Simulation summary

formula, symmetry, case, functional, remark, highest-frequency Γ mode without LO–TO splitting [cm⁻¹], lab value
rhombohedral K3SbSe3, #160, on the lattice of K3SbTe3, r2SCAN meta-GGA, without LO-TO splitting, 214, -
trigonal CdGa2SnO6, #164, -, rVV10, without LO-TO splitting, 712, -
tetragonal YC2, I4/mmm, "+2% biaxial strain in the (001) plane, other dimensions held", SOGGA, without LO-TO splitting, 1641, -
orthorhombic Fe2Pd4CuPt, #65, at 12 GPa, DFT (PBEsol), without LO-TO splitting, 281, -
monoclinic PbZn4Te3Se2, #12, -, DFT (PBEsol), without LO-TO splitting, 167, -
Ag3AuS2, R32, -, PET-OMAD-S+D3(BJ) (machine-learned potential), without LO-TO splitting, 346, -
3R-tantalum diselenide, #160, at 6 GPa, BEEF-vdW, without LO-TO splitting, 255, -
triclinic Ti3CO8, #1, -, DFT (PBEsol), without LO-TO splitting, 1107, -
cubic IrPS, #198, +1.2% uniaxial strain along [001], SevenNet-0 (machine-learned potential), without LO-TO splitting, 359, -
tetragonal CdZrZn2, #123, on the lattice of MgZrZn2, r2SCAN meta-GGA, without LO-TO splitting, 198, -
tetragonal ScZrRuCo, #99, +2.4% biaxial strain in the (100) plane, r2SCAN meta-GGA, without LO-TO splitting, 287, -
hcp Al, P63/mmc, -0.8% uniaxial strain along [0001], HISS, without LO-TO splitting, 325, -
tetragonal TiNiSb, #129, -, HISS+SOC, without LO-TO splitting, 257, -
B2 IrAl, Pm-3m, -, r2SCAN meta-GGA, without LO-TO splitting, 294, -
CdI2-type silicon disulfide, -, +3% biaxial strain in the (0001) plane, HSE06+D3, without LO-TO splitting, 560, "unstrained SiS2 (bulk chain structure of edge-sharing tetrahedra, Ibam): highest zone-centre phonon 630 cm⁻¹ (Raman)"
rhombohedral Ba2CuZn, #160, at 3 GPa, SevenNet-l3i5 (machine-learned potential), without LO-TO splitting, 193, -
cubic CH4 (methane), #217, at 1 GPa, HSE06+D3, without LO-TO splitting, 3181, -
cubic ScPtPdIn, #216, -, MACE-MPA-0 (machine-learned potential), without LO-TO splitting, 186, -
monoclinic InGaAl2P2Sb2, #3, +2.4% biaxial strain in the (001) plane, DFT (PBEsol), without LO-TO splitting, 363, -
orthorhombic MgTiAu4, #65, -, DFT (PBEsol), without LO-TO splitting, 266, -
orthorhombic Ca2MgPd2, #71, +1.6% biaxial strain in the (001) plane, r2SCAN meta-GGA, without LO-TO splitting, 260, -
HfTi2Se6, R-3, -, r²SCAN+D3(BJ), without LO-TO splitting, 280, -
Zn5SSe4, R3m, -, r2SCAN meta-GGA, without LO-TO splitting, 317, -
monoclinic PdSnTe4, #12, -, HSE06+D3(BJ), without LO-TO splitting, 205, -
rhombohedral SbAsN6, #146, -, PET-OMAD-S (machine-learned potential), without LO-TO splitting, 917, -
trigonal InB3P3As, #156, -, PET-MAD-S 1.6 (machine-learned potential), without LO-TO splitting, 785, -
rhombohedral BaPdNiAl, #160, -, DFT (PBEsol), without LO-TO splitting, 315, -
chalcopyrite CuGaTe2, I-42d, -, BEEF-vdW, without LO-TO splitting, 194, -
Al3InPAsSb2, Amm2, -, PBEsol+D3(BJ)-ATM, without LO-TO splitting, 396, -
tetragonal SrClI, #129, -, r2SCAN meta-GGA, without LO-TO splitting, 212, -
tetragonal TiAuAl2, #123, -, DFT (PBEsol), without LO-TO splitting, 350, -
tetragonal Ca2MgNAs, #123, -, r2SCAN meta-GGA, without LO-TO splitting, 554, -